DFT results

According to DFT (PBEsol), Cu2HgSnS4 [I-42m, #121] (uniaxial strain ε = -0.8% along [100]) (remark: without LO-TO splitting) has a top optical phonon of 338 cm⁻¹.

At the PBEsol+D3 level, CdSiP2 [I-42d] shows an energy of formation of -0.2 eV per atom. In experiments on it, the formation enthalpy is -108.8 kJ/mol.

At the HSE06 hybrid DFT level, AcRhH6 [R-3m, #166] (biaxially strained by -1% in the (0001) plane) shows a calculated band gap of 3.1 eV.

At the HSE06 hybrid DFT level, Hf3ZrN [Pm-3m, #221] (remark: doubtful: it includes the strain energy of another functional's geometry) shows an energy of formation of -0.8 eV per atom.

According to PET-OMat-S (machine-learned potential), AgTe2 [C2/c, #15] has a volume of 27 Å³ per atom.

According to evGW@r2SCAN, Sr2IrH5 [I4mm, #107] (+3.6% uniaxial deformation along [001], cell otherwise fixed) has a calculated smallest direct gap of 1.974 eV.

At the HSE06 hybrid DFT level, CO2 [C2, #5] (biaxially strained by -1% in the (001) plane) shows a calculated band gap of 10.1 eV.

According to MS1, Ca2La2Ag2SeS5 [Cm, #8] (remark: doubtful: it includes the strain energy of another functional's geometry) has an energy of formation of -1.6 eV per atom.

According to DFT-LDA, Mg2ZnO3 [Immm, #71] (strained +3.6% in shear between [010] and [100]) has an energy relative to the unstrained cell of 4.818 meV/atom and a shear stress of 4.709 GPa.

At the r2SCAN meta-GGA level, BeZn3Te4 [P-4m2, #115] (biaxially strained by -1.2% in the (100) plane) (remark: without LO-TO splitting) shows a top optical phonon of 461 cm⁻¹.

At the r2SCAN+rVV10 level, HfPtTi2S8 [P3m1, #156] shows a hole mass (harmonic mean over directions) of 1.337 m_e.

According to DFT (PBEsol), Ti3V3C2N4 [P3m1] has a lowest optical phonon at the zone centre (negative if imaginary) of 120.2 cm⁻¹.

According to rSCAN, zinc-blende GaAs [F-43m] has a volume of 23 Å³ per atom. Experiment gives it a volume of 22.59 Å³/atom (diffraction).

At the r2SCAN+D3(BJ) level, Sn3S2Se4 [P-3m1, #164] shows an energy of formation of -0.5 eV per atom.

At the r2SCAN meta-GGA level, ZrTi2Pt3Si3 [P3m1, #156] (biaxially strained by +1% in the (0001) plane) shows a volume of 18 Å³ per atom.

At the mBJ level, PbSnSSe [R3m] (remark: doubtful) shows a mean electron mass of 0.16 electron masses.